When tetragonal Hf4TaN4H [I4/m] is calculated with GGA-PBEsol, the cell volume per atom is 11.1 Å³ per atom. We ran r2SCAN+rVV10 on Cs2CdInOF5 [I4mm] and found that its cell volume per atom is 17.1 Å³ per atom. We ran r²SCAN on monoclinic Na3Bi2O6 [P2] and found that its cell volume per atom is 14.6 Å³ per atom. We ran r2SCAN+rVV10 on rhombohedral WTeSe [R3m] and found that its cell volume per atom is 23.1 Å³ per atom. When Hf2N2Po [P42/nmc] is calculated with r²SCAN, the cell volume per atom is 19.8 Å³ per atom. When cubic Mg13Ti3O14 [Pm-3m] is calculated with r²SCAN, the cell volume per atom is 10.0 Å³ per atom. When monoclinic Cs2Cd2O3 [P21/c] is calculated with SCAN, the cell volume per atom is 20.5 Å³ per atom. When orthorhombic Mo3Ge2Si4 [Immm] is calculated with r²SCAN, the cell volume per atom is 13.9 Å³ per atom. When monoclinic Cu2Mn3O8 [C2/m] is calculated with r2SCAN+U, the cell volume per atom is 10.1 Å³ per atom. When it is measured, the volume is 10.04 Å³/atom (diffraction). When tetragonal germanium disulphide (GeS2) [I-4] is calculated with r2SCAN+rVV10, the cell volume per atom is 33.1 Å³ per atom. When GeS2 (I-42d) is measured, the volume is 22.88 Å³/atom (diffraction). When tetragonal FeZr4Ru3Te4 [I-42m] is calculated with r2SCAN+rVV10, the cell volume per atom is 20.0 Å³ per atom. When monoclinic RbSi6C6H12I [P21/m] is calculated with r²SCAN, the cell volume per atom is 14.0 Å³ per atom.